Simulation summary

Crystal; Space group; Case; Theory; Result; experiment
LuTaN2 (lutetium tantalum nitride); P63/mmc; -; r2SCAN; "shear modulus 195 GPa; Young's modulus 474 GPa"; -
NiPtO3; R-3; temperature: 300; r2SCAN+U; "share of the heat-carrying phonons' scattering that is by four-phonon collisions at 300 K by the Boltzmann equation in r2SCAN+U 4.4 %; free path beyond which half of the heat is carried at 300 K by the Boltzmann equation in r2SCAN+U 130.5 nm"; -
aluminum monotelluride; P63/mmc; -; r2SCAN+rVV10; net magnetic moment 0.00 μB/atom; -
Tl12CuIn13Se26 (thallium copper indium selenide); R3; -; r2SCAN; volume 27.4 Å³/atom; -
BeAs2; C2/c; -; r2SCAN; volume 18.9 Å³/atom; -
AlGeN3Zn; C2221; -; r2SCAN; volume 11.0 Å³/atom; -
Ba2MoO5; P212121; -; r2SCAN; volume 15.4 Å³/atom; -
CaN4; P4/mbm; -; r2SCAN; bulk modulus 55 GPa; -
InSiPSe; R3m; -; r2SCAN+rVV10; "shear modulus 22 GPa; Young's modulus 55 GPa"; -
M-fergusonite samarium niobate; -; -; r2SCAN; "shear modulus 57 GPa; Young's modulus 151 GPa"; -
KPrS2; R-3m; -; the Bethe-Salpeter equation (on r2SCAN's bands); "binding energy of the lowest singlet exciton by the Bethe-Salpeter equation 0.427 eV; height of the first bright exciton above the lowest singlet 50 meV; separation of the lowest singlet from the first that isn't dark 50 meV; total oscillator strength of the first bright exciton 4.71 per nm³; best-polarised oscillator strength of the first bright exciton 7.1 per nm³; height of the lowest singlet exciton above the lowest triplet 134.2 meV"; -
Hf7ZrO16 (hafnium zirconium oxide); P-1; -; first-order quasi-harmonic phonons in HSE06 (with r2SCAN's k-mesh correction); "volume at 300 K with vibrations by HSE06 11.68 Å³ per atom; share of the positive part of the expansion at 300 K that modes with a negative Grüneisen parameter cancel, by HSE06 1 %"; -
potassium orthovanadate; Pnma; temperature: 300; Boltzmann equation in the hybrid HSE06; mean width of the phonons, as a share of their frequency, at 300 K by the Boltzmann equation in HSE06 19.04 %; -
bismuth niobate; Pnna; -; HSE06; volume 14.0 Å³/atom; volume 13.83 Å³/atom (diffraction)
FGaO4Se; C2/c; -; HSE06; calculated band gap 5.06 eV; -
PtTe5 (platinum telluride); C2/m; -; r2SCAN+rVV10, from the optical spectrum; plasma energy of the free electrons 4.66 eV; -
AcHO; P4/nmm; -; r2SCAN; "density 7.46 g/cm³; energy above competing phases 41 meV/atom; cohesive energy 5.22 eV/atom"; -
ScCo4In intermetallic; F-43m; double counting: fixed, bands: r2scan, kelvin: 600; r2SCAN+DMFT at 600 K with a fixed double counting, paramagnetic, with an assumed rate for phonons; resistivity at 600 K by DMFT 85 μΩ cm; -
SbSiSe3; P21/c; -; r2SCAN with the gap of HSE06, with independent particles; "film's extinction coefficient k at 365 nm 1.88; film's refractive index n at 365 nm 4.16"; -
NaBa3Ca3; I4mm; -; r2SCAN; "resistivity times mean free path 56.0 10⁻¹⁶ Ω m²; resistivity times mean free path, along the best axis 48.5 10⁻¹⁶ Ω m²; resistivity times mean free path, along the worst axis 81.5 10⁻¹⁶ Ω m²; root-mean-square Fermi velocity 2.61 10⁵ m/s"; -
LiMgAlF6; P312; temperature: 300; Boltzmann equation in PET-MAD, on a structure that the potential relaxed and DFT didn't; "mean lattice thermal conductivity at 300 K by the Boltzmann equation in a learned potential 4.07 W/(m K); lattice thermal conductivity in its best direction at 300 K by the Boltzmann equation in a learned potential 4.93 W/(m K); lattice thermal conductivity in its worst direction at 300 K by the Boltzmann equation in a learned potential 2.34 W/(m K); ratio of the best direction's lattice thermal conductivity to the worst's at 300 K by the Boltzmann equation in a learned potential 2.11; mean lattice thermal conductivity with one isotope of each element at 300 K by the Boltzmann equation in a learned potential 4.08 W/(m K); mean width of the phonons, as a share of their frequency, at 300 K by the Boltzmann equation in a learned potential 6.30 %"; -
AlSb; Pnnm; -; r2SCAN+rVV10; volume 29.7 Å³/atom; AlSb (F-43m): volume 28.86 Å³/atom (diffraction)
AsBO8Zr2; I-4m2; -; r2SCAN; net magnetic moment 0.00 μB/atom; -
H4NO3W; P-4m2; -; r2SCAN; formation energy -1.18 eV/atom; -